Calculated properties

* ordered PbTe0.75Se0.25 (Pm-3m), ε_[110] = -1%, uniaxial: PET-MAD-S 1.6 (machine-learned potential) strain energy 0.303 meV/atom, uniaxial normal stress (compression negative) -0.309 GPa
* WMo5 (P4/mmm), ε_[001] = -1.6%, uniaxial: PBEsol ⟨ε⊥⟩ 0.426 %
* ordered In0.25Ga0.75Sb (P-4m2), Pmm2 atomic arrangement: PBEsol E − E(P-4m2 ordering) -0.001 meV/atom
* HgSO4 (F-43m): PBE+D3(BJ) cell volume per atom 25.3 Å³ per atom [expt.: HgSO4 (Pmn21): volume = 12.59 Å³/atom (diffraction)]
* RuFeNiAl (F-43m): MACE-MPA-0 (machine-learned potential) longitudinal sound velocity vl (polycrystalline) 6.101 km/s, polycrystalline shear wave velocity 3.023 km/s, θD from elastic constants 431.6 K
* ordered In0.5Ga0.5Se, nanosheet: rev-vdW-DF2 (remark: doubtful) VBM depth below vacuum 6.17 eV
* β-quartz GeO2, external pressure of 8 GPa: PBEsol (remark: doubtful) cell length a 5.115 Å, cell length c 5.973 Å, mean nearest-neighbor separation 1.715 Å, shortest bond length from O to its first coordination sphere 1.715 Å, maximum distance from O to its first-shell neighbors 1.715 Å
* RuNi3Si8 (Cmmm), +1% equibiaxial strain in (001): PBE D(E) averaged from about 0.4 eV below to about 0.4 eV above EF 0.240 states/eV per atom
* In2Al2BAs5 (Cm), -3% equibiaxial strain in (001): RPBE computed minimum direct band gap 0.465 eV
* Ga2NAs (R3m): PET-MAD-S 1.6 (machine-learned potential) cell volume per atom 16.7 Å³ per atom
* Ti2NbWCo8 (Pmm2), +2% biaxial strain in the (010) plane, other dimensions held: PBEsol (remark: doubtful) strain energy 15.13 meV/atom
* HfZr2TiO8 (Pm): PET-OMAD-S (machine-learned potential) cell volume per atom 9.7 Å³ per atom
* ThSbTe (P4/nmm), +1.5% biaxial strain in the (001) plane: r²SCAN cell volume per atom 30.8 Å³ per atom
* MoSn3S8 (R-3m): PBEsol enthalpy of formation -0.41 eV/atom
* cubic Cs3Sb, -3% strain along the [110] axis, no transverse cell relaxation: HSE06@PBE computed bandgap energy 1.28 eV [expt.: unstrained Cs3Sb (DO3, Fm-3m): band gap = 1.6 eV]
* Zr3NbN4 (P-6m2): PET-OMAD-S (machine-learned potential) enthalpy of formation -1.79 eV/atom
* Ti2Si3C5 (R3m), -1.2% biaxial strain in the (0001) plane: rSCAN computed minimum direct band gap 1.232 eV
* HfZr4NbN6 (Cm), -1.5% equibiaxial strain in (001): r²SCAN cell length a 16.41 Å, unit cell dimension b 3.166 Å, cell length c 5.639 Å, volumetric mass density 8.658 g/cc, mean nearest-neighbor separation 2.227 Å, shortest bond length from Nb to its first coordination sphere 2.222 Å
* Ni3S4 (Fd-3m), +3% uniaxial strain along [111], other dimensions held: PBEsol computed bandgap energy 0.00 eV
* trigonal Te (P3121), -1% biaxial strain in the (10-10) plane: PBE+D3(BJ) cell volume per atom 31.5 Å³ per atom [expt.: unstrained Te (P3121): volume = 33.99 Å³/atom (diffraction)]
* Cu3CoN (R3m): PBEsol (remark: doubtful: it includes the strain energy of another functional's geometry) enthalpy of formation 0.44 eV/atom
* Ba2YCu3O8 (P4/mmm), -1% biaxial strain in the (001) plane: r²SCAN lattice strain Δd/d0 of the (001) planes 0.747 %
* ordered MoS1.5Se0.5 (P3m1), +3.6% strain along the [11-20] axis, no transverse cell relaxation: PBE+D3(BJ) strain energy 13.95 meV/atom, uniaxial normal stress (compression negative) 6.865 GPa
* ordered Sb2Se1.5Te1.5, nanosheet, under an in-plane biaxial strain of +1.5%: r²SCAN (remark: doubtful) CBM depth below vacuum 4.43 eV